Calculated properties

AgGaO2 [Pna21] by r²SCAN → volume 13.7 Å³ per atom; vs experiment: volume 13.59 Å³/atom (293 K, diffraction)
NiOZr3 [Cmcm], under uniaxial strain of -1% in the [100] direction by PET-MAD-S 1.6 (machine-learned potential) → energy relative to the unstrained cell 0.950 meV/atom, uniaxial stress, positive in tension -1.869 GPa
C4H5IN2O [P-1] by r2SCAN+D3(BJ) → hole mass (harmonic mean over directions) 3.133 m_e
Cl2H8HgN4 [C2/m] by GGA-PBEsol → electron effective mass 1.18 electron masses
La2Co2O5 [Pbam] by r²SCAN → density 7.203 g/cm³, mean distance to the nearest neighbour 2.051 Å, lattice constant a 5.494 Å, lattice constant b 10.70 Å, lattice constant c 3.730 Å, mean distance from the Co site to its 4 nearest neighbours 1.953 Å
Al3Nb2Pt [P6_3/mmc] by GGA-PBEsol → density of states within about 0.4 eV of the Fermi level 0.425 states/eV per atom
PbCd4S3Se2 [R3m] by r²SCAN → electron effective mass 0.21 electron masses
Cd2Te7Zn5 [R3m], ε_biax = +1% in the (0001) plane by GGA-PBEsol → volume 30.1 Å³ per atom